First-principles data

Zr2CoPd3Ge3 in Amm2 by SOGGA (remark: doubtful: it includes the strain energy of another functional's geometry) => formation energy from the elements -0.69 eV/atom
Ce4Pt3Au in Pmm2 by hybrid DFT (HSE06) => N(E) within ~0.2 eV of E_F 0.602 states/eV per atom, spin polarization around the Fermi energy -2.23 %, largest local magnetic moment (spin contribution) 0.996 μB
CsBiSSe in R3m, ε_biax = -0.8% in the (0001) plane by DFT (PBEsol) => volume per atom 31.0 Å³ per atom
Fe3GaTl2 in P4/mmm by MACE-MPA-0 (machine-learned potential) (remark: without LO-TO splitting) => maximum zone-center phonon frequency (no LO-TO splitting) 202 1/cm
Co3Cu3Bi2 in Amm2, on the lattice of Co3Cu3Sn2 by vdW-DF2 => magnetic moment per atom 0.31 Bohr magnetons per atom
Cs6OSe2 in P-3m1, at 0.5 GPa by DFT (PBEsol) => calculated minimum vertical band gap 2.109 eV
CoPt3 in Pm-3m, +1% uniaxial strain along [001] by LDA+SOC => magnetic moment per atom 0.64 Bohr magnetons per atom [measured: unstrained Co0.25Pt0.75 (Pm-3m): saturation moment per atom = 0.7 μB]
ordered Mg0.25Hg0.25Zn0.5S in I-42m by DFT (r2SCAN) => hole effective mass (harmonic mean over directions) 0.464 m0
InGa5N3As3 in Pmm2 by DFT (r2SCAN) => N(E) within ~0.4 eV of E_F 0.037 states/eV per atom, VRH shear modulus G 58.86 GPa, Hill Young's modulus E_H 148.4 GPa, Poisson's ratio (Voigt–Reuss–Hill average) 0.261, empirical Vickers hardness estimate 8.888 GPa, longitudinal sound speed in the polycrystalline material 5.561 km s⁻¹
C52H62Si2 in P-1, pressurized to 3 GPa by r²SCAN+D3(BJ) => lowest ω_opt(Γ) (< 0 if imaginary) 20.19 1/cm
ordered Cs0.5K0.5O in C2/c by SevenNet-l3i5 (machine-learned potential) (remark: without LO-TO splitting) => maximum zone-center phonon frequency (no LO-TO splitting) 713 1/cm
HfSi5N8 in I-4 by GFN1-xTB (tight binding) => electron band mass 4.36 m0